First-principles data

* BCNb in P6̄m2: GGA-PBEsol formation energy -0.25 eV per atom
* Ti2Si3 in Fmmm, Sb substituting for Si (site 1 of 2), 1 in 18: BEEF-vdW density of states within about 0.4 eV of the Fermi level 0.411 states/eV per atom
* Hf4PtSe6Te4 in P3m1, neutral Hf vacancy (site 4 of 4), 45-atom cell, from the pure elements: r2SCAN+D3(BJ) (remark: doubtful) formation energy 4.98 eV
* AuV(010) surface in P2₁/m, 6.9 Å film: r²SCAN calculated band gap 0.00 eV
* As₅Ga₆Sb in P31m: GGA-PBEsol (remark: without LO-TO splitting) highest zone-center phonon 272 cm⁻¹
* Si8P7N in Cm: r²SCAN volume 19.2 Å³ per atom
* braggite (PdPt₃S₄), P_S, 1 in 16: HSE calculated widest gap near the Fermi level 0.867 eV, calculated gap between filled and empty levels 0.000 eV, largest spin moment on one atom 0.146 μB
* Cu₂RuTa in I4/mmm: HSE density of states within about 0.2 eV of the Fermi level 0.312 states/eV per atom, mean Fermi velocity 5.722 10⁵ m/s
* MgPd₅Zn₂(100) surface in I4/mmm, 8.2 Å film: r²SCAN mean distance to the nearest neighbour 2.591 Å, distance between the film's outermost nuclei 6.402 Å, shortest distance between two atoms 2.525 Å
* SrS₂ (strontium disulfide) in C2/c, (010) surface, 9.0 Å film: r²SCAN surface energy 0.75 J/m²
* AsGa₂In₂N₃ in P3m1, Ge_As, 1 in 4: optB88-vdW density of states within about 0.4 eV of the Fermi level 0.095 states/eV per atom
* Ba₂N (dibarium nitride) in R3̄m, (101̄1) surface, 16.8 Å film: SOGGA work function 2.02 eV
* BaP₂Rh₂ in I4/mmm: r²SCAN lattice constant a 3.940 Å, lattice constant c 12.78 Å; vs expt.: a = 3.939, c = 12.576 Å (ThCr2Si2-type tetragonal, ceramic, 300 K, powder XRD)
* Ca6PdSb2 in P-62m, Bi substituting for Sb, 1 in 6: r²SCAN substitution energy 0.39 eV
* Ba3V2O8 in R-3m, H substituting for O (5-fold site), 1 in 16: GGA-PBEsol net spin moment of the cell 1 μB, largest spin moment on one atom 0.580 μB
* AlGa₃N₃P in Pm, O_N (site 1 of 3), 1 in 12: r2SCAN+D3(BJ) substitution energy -0.90 eV